Simulation summary

r2SCAN+rVV10 gives Au2Y in I4/mmm a volume of 20.5 Å³ per atom. r2SCAN+rVV10 predicts that Ba4NTe2F in P4mm has a volume of 32.4 Å³ per atom. r2SCAN gives ordered NpSb0.5As0.5 in R-3m a volume of 29.1 Å³ per atom. As measured, Pb3(PO4)2 (C2/c) has a volume of 13.93 Å³/atom (diffraction). r2SCAN gives ferroelastic lead(II) phosphate a volume of 14.3 Å³ per atom.